When CdZn3O4 in P3m1 is calculated with MACE-MPA-0 (machine-learned potential), the lowest ω_opt(Γ) (< 0 if imaginary) is 47.26 cm⁻¹.
We ran PET-OMAD-S (machine-learned potential) on ordered Ge0.125Sn0.875 in P-43m and found that its lowest ω_opt(Γ) (< 0 if imaginary) is 32.83 cm⁻¹.
When AlBAsSb in R3m is calculated with DFT (r2SCAN), the cell parameter a is 3.871 Å, the cell parameter along the c axis is 19.67 Å, the D_calc is 4.577 g/cc, the mean nearest-neighbor separation is 2.331 Å, the minimum first-shell distance around B is 2.278 Å and the longest center-to-vertex distance in the B coordination polyhedron is 2.320 Å.
When S2ScTl in P6_3/mmc (+2.4% equibiaxial strain in (10-10)) is calculated with DFT-PBE, the harmonic average of the effective mass of holes over crystal directions is 0.366 m_0, the strain energy is 8.086 meV atom⁻¹ and the mean in-plane normal stress in the tension-positive convention is 2.288 GPa.
We ran DFT-PBE on SnTiO3 in Amm2 (at 10 GPa) and found that its computed lowest direct bandgap is 1.692 eV.
We ran DFT-PBEsol on CSnZr2 MAX phase and found that its volume per atom is 18 Å³ per atom.
When ClIn2Sb in Pmn2_1 (uniaxial strain ∥ [010]: +1%) is calculated with DFT-PBEsol, the strain energy is 0.354 meV atom⁻¹ and the σ_uniaxial (tensile > 0) is 0.392 GPa.
When AlGa2Sb3 in Imm2 (under biaxial strain of +3.6% in the (001) plane, other dimensions fixed) is calculated with DFT-PBE, the mean nearest-neighbor separation is 2.756 Å, the minimum first-shell distance around Ga is 2.755 Å and the longest center-to-vertex distance in the Ga coordination polyhedron is 2.760 Å.
When H2Mg (P42/mnm) is measured, the density is 1.44 g/cm³. We ran DFT-PBEsol on H2Mg in Pnma and found that its D_calc is 1.801 g/cc, its mean nearest-neighbor separation is 1.988 Å, its cell parameter a is 5.274 Å, its unit-cell parameter b is 3.082 Å, its cell parameter along the c axis is 5.972 Å and its minimum distance from Mg to any other atom is 1.963 Å.
When Ag2CuSn in Pmm2 is calculated with DFT-PBE, the volume per atom is 18 Å³ per atom.
We ran vdW-DF-cx on ordered In0.5Al0.5BAs2 in R3m and found that its DOS near EF (about ±0.2 eV) is 0.073 states/eV per atom.
We ran PBE+U on CoK3O4Pd in Cmcm and found that its E_f is -1.5 eV per atom.
We ran DFT-PBE on a 2D slab of NbS6W2 and found that its computed E_gap is 0.0 eV.
When F6KRbRh in F-43m (uniaxial strain ∥ [001]: +1.5%) is calculated with DFT-PBE, the DOS near EF (about ±0.2 eV) is 0.801 states/eV per atom, the near-EF spin polarization is -99.58 % and the largest atomic spin magnetic moment is 0.678 Bohr magnetons.
When TaNbV2N4 in Pm is calculated with PET-OMat-S (machine-learned potential), the K0 is 330 GPa.
Measurements on Bi (R-3m) find a volume of 35.38 Å³/atom (diffraction). We ran PBE+D3(BJ) on Bi in Fmmm and found that its volume per atom is 33 Å³ per atom.
We ran rev-vdW-DF2 on C7GeSi8 in P3m1 and found that its cell parameter a is 3.067 Å, its cell parameter along the c axis is 23.42 Å, its D_calc is 3.320 g/cc and its mean nearest-neighbor separation is 1.923 Å.
We ran MACE-MPA-0 (machine-learned potential) on MoSn2 in P6_422 and found that its elastic stiffness c44 is 48.34 GPa.
When CMnN2Ti2 in P3m1 is calculated with MACE-MPA-0 (machine-learned potential), the G_Hill is 144.1 GPa, the isotropic Young's modulus in the Voigt–Reuss–Hill (VRH) scheme is 338.0 GPa, the elastic stiffness c11 is 398.4 GPa, the elastic stiffness c12 is 87.16 GPa, the elastic stiffness c13 is 76.63 GPa and the elastic stiffness c33 is 289.9 GPa.
We ran DFT-PBE on NbO8TiV2 in Cmm2 (applied [001]–[100] shear of +4.5%) and found that its computed E_gap is 0.0 eV.
We ran DFT-PBEsol on rock salt PSc in Fm-3m and found that its DOS near EF (about ±0.2 eV) is 0.131 states/eV per atom.
When γ-N4Si3 in Fd-3m (1.5 GPa) is calculated with DFT (r2SCAN) (remark: doubtful: it includes the strain energy of another functional's geometry), the enthalpy with the P31c phase taken as zero is 142.9 meV atom⁻¹.
We ran rSCAN on Al3As2Sb in P3m1 and found that its E_f is -0.5 eV per atom.
When unstrained SiO2 (P3221) is measured, the volume is 12.55 Å³/atom (diffraction). When alpha-quartz SiO2 in P3121 (-2.4% biaxial strain in the (0001) plane) is calculated with PET-OMat-S (machine-learned potential), the volume per atom is 13 Å³ per atom.
We ran DFT-PBE on Ga4InN6Y in Cm (+1.2% equibiaxial strain in (010)) and found that its cell parameter a is 5.932 Å, its unit-cell parameter b is 10.08 Å, its cell parameter along the c axis is 5.419 Å, its D_calc is 5.806 g/cc, its mean nearest-neighbor separation is 2.020 Å and its minimum first-shell distance around Y is 2.263 Å.
We ran PET-MAD-S 1.6 (machine-learned potential) on Ag3H4LiPd2 in Amm2 (uniaxial strain ∥ [100]: +2%) and found that its volume per atom is 11 Å³ per atom.
We ran DFT-PBEsol on ordered Cd0.5Zn0.5S in P3m1 and found that its cell parameter a is 3.937 Å, its cell parameter along the c axis is 13.07 Å, its D_calc is 4.578 g/cc and its mean nearest-neighbor separation is 2.390 Å.
We ran DFT-PBEsol on CoNiSi2 in Pmn2_1 and found that its longest center-to-vertex distance in the Si coordination polyhedron is 2.605 Å.
When Co2Cu in P-3m1 (-2% equibiaxial strain in (0001)) is calculated with MACE-MPA-0 (machine-learned potential), the volume per atom is 11 Å³ per atom.
When SeZn (-2% equibiaxial strain in (001)) is calculated with DFT-PBEsol, the lowest ω_opt(Γ) (< 0 if imaginary) is 213.7 cm⁻¹.
When HfO6TiV in P3m1 (5 GPa) is calculated with DFT-PBEsol, the DOS near EF (about ±0.2 eV) is 0.292 states/eV per atom, the near-EF spin polarization is 100 % and the largest atomic spin magnetic moment is 0.909 Bohr magnetons.
In experiments on Co (Fm-3m), the volume is 11.13 Å³/atom (diffraction). When face-centered cubic Co is calculated with DFT-PBEsol, the volume per atom is 11 Å³ per atom.